DFT results

At the HSE06+D3(BJ) level, HfSnO4 (space group P-4m2) shows a calculated smallest direct gap of 3.633 eV.

At the PBE level, Co21Pd6Au (space group P4/mmm) shows a formation energy of 0.08 eV/atom.

At the PBE+SOC level, hexagonal WC (space group P-6m2) shows a volume of 10.6 Å³/atom. Experiment gives WC (P-6m2) a volume of 10.38 Å³/atom (300 K, diffraction).

At the SevenNet-0 (machine-learned potential) level, LaYSc2O6 (space group R32) (at 2 GPa) shows a volume of 13.0 Å³/atom.

At the PBEsol level, GdHgPb (space group P63/mmc) shows a net magnetic moment of 2.38 μB/atom.

At the PBE level, a sheet of AsSbSTe2 (remark: doubtful) shows an ionization energy of 4.67 eV.

According to PBEsol, NbSiC2 (space group R3m) has a formation energy of 0.13 eV/atom.

According to PET-OMat-S (machine-learned potential), SnGe2Si3N8 (space group Pm) (+1% axial strain in the [001] direction) has a volume of 12.3 Å³/atom.

According to PW91, TaNbN2 (space group Pm) (+2% biaxial strain in the (001) plane) has a calculated band gap of 0.00 eV.

At the r2SCAN+rVV10 level, Ga6Al2P7As (space group P3m1) (remark: doubtful: it includes the strain energy of another functional's geometry) shows a formation energy of -0.53 eV/atom.

According to PET-OMAD-S (machine-learned potential), Sr5Bi3 (space group P63/mcm) has a volume of 37.2 Å³/atom.

According to PBE+D3(BJ), LuOI (space group P4/nmm) has a volume of 22.1 Å³/atom. In the lab, LuOI (P4/nmm) shows a volume of 22.80 Å³/atom (293 K, diffraction).